{"compound": "4H-SiC", "space_group": "P63mc", "system": "B substituting for Si (site 2 of 2), 1 in 16", "experiment": "undoped SiC (4H, P63mc): band gap 3.23 eV (300 K)", "method": "GFN1-xTB (tight binding)", "calculated widest gap near the Fermi level [eV]": 2.305, "calculated gap between filled and empty levels [eV]": 0.000}
{"compound": "Mg2GeSiN4", "space_group": "Pc", "system": "Bi substituting for Si, 1 in 4", "method": "DFT-PBE", "calculated widest gap near the Fermi level [eV]": 1.327, "calculated gap between filled and empty levels [eV]": 0.131}
{"compound": "Pb2ZrTiO6", "space_group": "Amm2", "method": "DFT-PBEsol", "calculated widest gap near the Fermi level [eV]": 2.202, "calculated gap between filled and empty levels [eV]": 2.202}
{"compound": "CuCd2GaS4", "space_group": "I-42m", "method": "DFT-PBE", "calculated widest gap near the Fermi level [eV]": 0.506, "calculated gap between filled and empty levels [eV]": 0.506}
{"compound": "hexagonal Cl6LaY", "space_group": "P-6", "system": "point defect O_{i}⁰, 24-atom host supercell", "method": "DFT-PBEsol", "calculated widest gap near the Fermi level [eV]": 3.288, "calculated gap between filled and empty levels [eV]": 3.288}
{"compound": "hexagonal BiClTe", "space_group": "P63mc", "system": "point defect Sb_{Te}, ε_biaxial = +4.5%, strain plane (0001) in the ordered-cell basis, Sb doping level 25%", "experiment": "BiClTe (P63mc): band gap 0.77 eV (an absorption edge that doping may raise slightly, at 5 K, by infrared transmission, on thin flakes)", "method": "hybrid DFT (HSE06)", "calculated widest gap near the Fermi level [eV]": 0.571, "calculated gap between filled and empty levels [eV]": 0.000}
{"compound": "S3SeSn2", "system": "point defect Zr_{Sn} (next to 5 S and 1 Se) in a sheet, site fraction 1/12", "method": "DFT (LDA)", "calculated widest gap near the Fermi level [eV]": 0.591, "calculated gap between filled and empty levels [eV]": 0.591}
{"compound": "tetragonal Ca3Hg2Sn2Sr", "space_group": "P-4m2", "system": "point defect Sr_{Ca}⁰ (site 2 of 3), 32-atom host supercell", "method": "PBE0@PBE", "calculated widest gap near the Fermi level [eV]": 0.759, "calculated gap between filled and empty levels [eV]": 0.759}
{"compound": "rhombohedral Al2BiO6Sc", "space_group": "R3", "system": "point defect Vac_{Sc}⁰, 40-atom host supercell", "method": "HSEsol", "calculated widest gap near the Fermi level [eV]": 3.129, "calculated gap between filled and empty levels [eV]": 0.613, "net spin moment of the cell [μB]": 2.981, "largest spin moment on one atom [μB]": 0.249}
{"compound": "monoclinic InN4Sc2Y", "space_group": "P2/m", "system": "point defect Y_{In}⁰, 32-atom host supercell", "method": "DFT (r2SCAN)", "calculated widest gap near the Fermi level [eV]": 1.046, "calculated gap between filled and empty levels [eV]": 1.046}
{"compound": "GeSi9", "space_group": "Cm", "system": "Ga substituting for Si (site 1 of 9), 1 in 27", "method": "GFN1-xTB (tight binding)", "calculated widest gap near the Fermi level [eV]": 0.424, "calculated gap between filled and empty levels [eV]": 0.000}
{"compound": "orthorhombic MgO3Zn2", "space_group": "Imm2", "system": "point defect Vac_{O}⁰ (site 1 of 3), 30-atom supercell under +1% (100) biaxial strain ({110} of the parent cubic lattice)", "experiment": "MgO3Zn2 (alloy, P63mc): band gap 3.99 eV (film, optical transmission)", "method": "HSE06@PBE", "calculated widest gap near the Fermi level [eV]": 3.289, "calculated gap between filled and empty levels [eV]": 3.289}
{"compound": "cubic O3SrTi", "space_group": "Pm-3m", "system": "point defect Ni_{Ti}, site fraction 1/8", "experiment": "undoped O3SrTi (Pm-3m): band gap 3.2 eV (298 K)", "method": "DFT (LDA)", "remark": "doubtful", "calculated widest gap near the Fermi level [eV]": 0.370, "calculated gap between filled and empty levels [eV]": 0.370}
{"compound": "monoclinic Ge6Si3Sn", "space_group": "Cm", "system": "point defect As_{Si} (site 1 of 3), site fraction 1/9", "method": "DFT (r2SCAN)", "calculated widest gap near the Fermi level [eV]": 0.273, "calculated gap between filled and empty levels [eV]": 0.000}
{"compound": "Zn2Sn3O8", "space_group": "P63mc", "method": "hybrid DFT (HSE06)", "calculated widest gap near the Fermi level [eV]": 3.158, "calculated gap between filled and empty levels [eV]": 3.158}
{"compound": "trigonal MoSe4W", "space_group": "P-3m1", "system": "point defect Sb_{Se} (site 2 of 4), site fraction 1/24", "experiment": "Mo0.5W0.5Se2 (monolayer, P63/mmc): optical gap 1.65 eV (monolayer, 12 K, photoluminescence)", "method": "DFT-PBE", "calculated widest gap near the Fermi level [eV]": 0.584, "calculated gap between filled and empty levels [eV]": 0.000}
{"compound": "monoclinic Cd5MgS3Se3", "space_group": "Pm", "method": "DFT-PBE", "calculated widest gap near the Fermi level [eV]": 1.223, "calculated gap between filled and empty levels [eV]": 1.223}
{"compound": "monoclinic Cd5Se4Te", "space_group": "Cm", "experiment": "CdSe0.8Te0.2 (alloy, P63mc): band gap 1.56 eV (film, optical absorption)", "method": "DFT-PBEsol", "calculated widest gap near the Fermi level [eV]": 0.286, "calculated gap between filled and empty levels [eV]": 0.286}
{"compound": "Sr2GaSbO6", "space_group": "I4/m", "experiment": "band gap 3.52 eV (powder, 295 K, diffuse reflectance)", "method": "DFT-PBEsol", "calculated widest gap near the Fermi level [eV]": 1.638, "calculated gap between filled and empty levels [eV]": 1.638}
{"compound": "willemite-II Si3N4", "space_group": "I-43d", "system": "C substituting for N, 6.25% C", "experiment": "undoped Si3N4 (amorphous): band gap 5.0 eV (298 K)", "method": "PBE0", "remark": "doubtful", "calculated widest gap near the Fermi level [eV]": 3.204}
{"compound": "OsAl2", "space_group": "I4/mmm", "system": "neutral Os vacancy, under -1.6% of biaxial strain in the (001) plane, 27-atom cell", "method": "DFT-PBE", "calculated widest gap near the Fermi level [eV]": 0.248, "calculated gap between filled and empty levels [eV]": 0.000}
{"compound": "rhombohedral Al2GaInO6", "space_group": "R3", "system": "point defect Al_{In}⁰, 40-atom host supercell", "method": "HSE06@PBE", "calculated widest gap near the Fermi level [eV]": 5.038, "calculated gap between filled and empty levels [eV]": 5.038}
{"compound": "orthorhombic Al2MnTe4", "space_group": "Fmm2", "system": "point defect Ga_{Mn}, site fraction 1/4", "method": "DFT-PBEsol", "remark": "doubtful: the moment doesn't fit the electron count, so bands are partly filled on this k-mesh", "calculated widest gap near the Fermi level [eV]": 0.304, "calculated gap between filled and empty levels [eV]": 0.000}
{"compound": "SSb2SeTe", "system": "point defect Vac_{Te}⁰ (6-fold site) in a sheet, 20-atom host supercell", "method": "revPBE", "calculated widest gap near the Fermi level [eV]": 0.493, "calculated gap between filled and empty levels [eV]": 0.493}
{"compound": "monoclinic Al2GaN3", "space_group": "Cm", "system": "point defect Vac_{Ga}⁰ (site 1 of 2), 36-atom host supercell", "experiment": "Al2GaN3 (alloy, P63mc): band gap 4.87 eV (film, optical transmittance and reflectance)", "method": "DFT-PBE", "calculated widest gap near the Fermi level [eV]": 2.311, "calculated gap between filled and empty levels [eV]": 0.126}
{"compound": "MgZn3O4", "space_group": "P3m1", "experiment": "Mg0.25Zn0.75O (alloy, wurtzite, P63mc): band gap 3.8 eV (film, 300 K, optical absorption)", "method": "DFT (LDA)", "calculated widest gap near the Fermi level [eV]": 1.077, "calculated gap between filled and empty levels [eV]": 1.077}
{"compound": "In3GaAl2N6", "space_group": "P3m1", "system": "neutral Ga-on-Al antisite (site 2 of 2), 36-atom cell", "method": "DFT (LDA)", "calculated widest gap near the Fermi level [eV]": 0.617, "calculated gap between filled and empty levels [eV]": 0.617}
{"compound": "rucklidgeite (PbBi2Te4)", "space_group": "R-3m", "system": "neutral Pb vacancy, 28-atom cell", "experiment": "PbBi2Te4 (R-3m): band gap 0.23 eV (an indirect gap, at 17 K, by angle-resolved photoemission, on a single crystal)", "method": "rVV10", "calculated widest gap near the Fermi level [eV]": 0.705, "calculated gap between filled and empty levels [eV]": 0.000}
{"compound": "GaP", "space_group": "R-3m", "system": "neutral P vacancy, under +0.75% of biaxial strain in the (0001) plane, 28-atom cell", "experiment": "undoped GaP (phase not stated): band gap 2.26 eV (indirect, approximate)", "method": "SCAN", "calculated widest gap near the Fermi level [eV]": 0.759, "calculated gap between filled and empty levels [eV]": 0.000}
{"compound": "cubic RuTeTi", "space_group": "F-43m", "method": "DFT (r2SCAN)", "calculated widest gap near the Fermi level [eV]": 1.025, "calculated gap between filled and empty levels [eV]": 1.025}
{"compound": "trigonal AlAsGaP", "space_group": "P3m1", "system": "point defect In_{Ga} (next to 3 As and 1 P), site fraction 1/8", "method": "r2SCAN+D3(BJ)", "calculated widest gap near the Fermi level [eV]": 1.404, "calculated gap between filled and empty levels [eV]": 1.404}
{"compound": "monoclinic GeO4Si", "space_group": "Pc", "system": "point defect B_{Si}, site fraction 1/4", "method": "HSE06@PBE", "calculated widest gap near the Fermi level [eV]": 5.104, "calculated gap between filled and empty levels [eV]": 1.068, "net spin moment of the cell [μB]": 1, "largest spin moment on one atom [μB]": 0.193}